First-principles data

* Mn$_5$Ni [P-62m]: r2SCAN ΔH$_f$ 0.42 eV per atom
* ZnS [P4$_2$/mnm]: HSE06 calculated electronic band gap 3.60 eV; vs lab value: ZnS (phase not stated): band gap = 3.8 eV (direct)
* BaNbS$_3$ [Pm-3m]: PBEsol+DMFT largest long-lived d-shell local moment in the paramagnetic state 0.189 μ_B, maximum equal-time d-shell moment 1.694 μ_B, m*/m$_{band}$ 1.144
* TaCr$_2$InB$_4$ [Pmmm]: PBEsol Debye temperature derived from elastic moduli 536.5 K
* SrMgCoGa2 [P4/mmm], spins alternating (110) planes: PBEsol maximum local spin moment 0.000 μ_B, total energy with respect to the ferromagnetically initialised solution 4.01 meV per Co atom
* C$_8$H$_6$S$_2$ [P2$_1$/c], +1.2% shear strain between [001] and [010]: rVV10 (remark: without LO-TO splitting) highest optical phonon frequency at Γ 3166 cm^-1
* Ge5S4Se [I4/m]: WC (remark: doubtful: it includes the strain energy of another functional's geometry) ΔH$_f$ -0.28 eV per atom
* LaFeO$_3$ [P4/mbm]: optB88-vdW+U+SOC maximum local spin moment 4.407 μ_B, maximum absolute local orbital moment 0.016 μ_B; vs lab value: LaFeO3 (orthorhombic perovskite, Pnma): ordered moment = 3.9 μB (for Fe)
* MgCd$_2$F$_6$ [P-31m]: r2SCAN directional harmonic mean hole mass ⟨1/m$_h$*⟩⁻¹ 1.872 m₀
* Ti$_3$Pt$_3$Ge$_2$Si [Imm2], -1.6% biaxial strain in the (001) plane: r2SCAN directional harmonic mean hole mass ⟨1/m$_h$*⟩⁻¹ 0.645 m₀, strain energy per atom 6.002 meV atom⁻¹, mean in-plane stress σ$_∥$ (positive = tensile) -3.366 GPa
* NaCa4Ta3O12 [Im-3m]: HSE06 average volume per atom 12.9 Å³/atom
* BaRuN3 [Cmcm]: MACE-MPA-0 (machine-learned potential) Hill shear modulus 24.16 GPa, Hill-averaged Young's modulus 65.55 GPa, VRH Poisson's ratio 0.356, polycrystalline longitudinal elastic wave velocity v$_l$ 4.413 km/s, transverse acoustic velocity v$_T$ in polycrystalline form 2.084 km/s, Debye temperature derived from elastic moduli 272.9 K
* IrCo$_3$ [Pm-3m], on the lattice of IrPd3: r²SCAN+SOC magnetic moment 1.80 μ_B/atom
* Al$_2$S$_3$ [Imm2]: r2SCAN directional harmonic mean hole mass ⟨1/m$_h$*⟩⁻¹ 1.121 m₀
* MoW$_6$Al [R-3m]: PBEsol+DMFT largest long-lived d-shell local moment in the paramagnetic state 0.017 μ_B, maximum equal-time d-shell moment 1.705 μ_B, m*/m$_{band}$ 1.005
* V7Rh [I4/mmm]: PBEsol average volume per atom 12.9 Å³/atom
* MnAu$_3$Mg [P2$_1$/m]: SevenNet-0 (machine-learned potential) average volume per atom 17.5 Å³/atom
* Zr2Mo3WO16 [P1], +1% biaxial strain in the (001) plane, other dimensions held: HSE06 calculated lowest direct band-gap energy E$_{dir}$ 4.457 eV
* ZrNbSiGe [Pmmm]: r2SCAN average volume per atom 17.5 Å³/atom
* LaNiO$_6$Cl [P312]: r²SCAN+rVV10 (remark: not the ground state) ΔH$_f$ -1.04 eV per atom
* Mn$_2$Ir$_3$Ge [P6$_3$/mmc]: PBEsol (remark: not the ground state) single-crystal elastic constant C13 134.7 GPa, single-crystal elastic constant C33 352.4 GPa, single-crystal elastic constant C44 10.58 GPa, maximum local spin moment 3.946 μ_B, VRH Poisson's ratio 0.411, polycrystalline longitudinal elastic wave velocity v$_l$ 4.325 km/s
* MnCo2Al [Fm-3m], +1.6% biaxial strain in the (110) plane: PBEsol (remark: doubtful) near-E$_F$ spin polarization 79.41 %
* V$_3$Cr$_3$RhGa [R3], on the lattice of V3Mo3RhGa: optB86b-vdW (remark: doubtful) electronic density of states near the Fermi level (within about 0.2 eV) 1.144 states/eV per atom, near-E$_F$ spin polarization -0.23 %, maximum local spin moment 1.330 μ_B
* ordered Ga$_{0.75}$Al$_{0.25}$P$_{0.5}$Sb$_{0.25}$As$_{0.25}$ [P1]: HSE06 average volume per atom 22.9 Å³/atom